DFT results

Task: estimate the PBEsol result for Ag₄SrPbO₄ (C2, #5).
Answer: volume 17.4 Å³ per atom

Task: estimate the HSE06 result for ordered Mg₀.₅Hg₀.₅S₀.₇₅Se₀.₂₅ (R3m, #160) (-1% biaxial strain in the (11-20) plane).
Answer: volume 24.9 Å³ per atom

Task: estimate the r2SCAN result for BaHgBiH (P4/nmm).
Answer: volume 26.2 Å³ per atom

Task: estimate the PET-MAD-S 1.6+D3(BJ) (machine-learned potential) result for ordered Al₀.₅Ga₀.₅SF (Pm, #6).
Answer: volume 18.9 Å³ per atom

Q: What does mBEEF give for BaAu₂Ga₂ (I4/mmm, #139) (+1.5% uniaxial strain along [001])?
A: The volume is 23.1 Å³ per atom.

Q: What does BEEF-vdW give for Mg₂ScPd₂ (C2/m, #12)?
A: The volume is 18.3 Å³ per atom.

Q: What does PET-OMat-S (machine-learned potential) give for HfHgSe₂ (P3m1, #156)?
A: The volume is 32.0 Å³ per atom.

Q: What does r2SCAN+rVV10+SOC give for Be₃MgSeTe₃ (R3m, #160) (-2.4% uniaxial strain along [0001])?
A: The volume is 23.2 Å³ per atom.

Q: What does HSE06 give for Ac2O3 (P-3m1)?
A: The volume is 18.2 Å³ per atom.
Experimentally, it has a volume of 18.16 Å³/atom (diffraction).

Q: What does MACE-MPA-0 (machine-learned potential) give for Ti₄Ru (I4/m, #87)?
A: The volume is 16.0 Å³ per atom.

Q: What does r2SCAN give for ReO3-type CaZrF₆?
A: The volume is 19.4 Å³ per atom.

Q: What does TM give for KAuP₂ (Cm, #8)?
A: The volume is 25.1 Å³ per atom.

Q: What does PBEsol give for Sn₂Si₃C₃ (Pm, #6)?
A: The volume is 14.9 Å³ per atom.

Q: What does HSE12s give for Cu₃InAl₂ (P4/mmm, #123)?
A: The volume is 14.9 Å³ per atom.

Q: What does PBEsol give for BeZn₂SeTeS (Cm, #8)?
A: The volume is 21.1 Å³ per atom.

Task: estimate the r2SCAN result for Ni2SiO4 (Fd-3m) (-1.6% biaxial strain in the (110) plane).
Answer: volume 9.1 Å³ per atom
As measured, unstrained Ni2SiO4 (Fd-3m) has a volume of 9.30 Å³/atom (296 K, diffraction).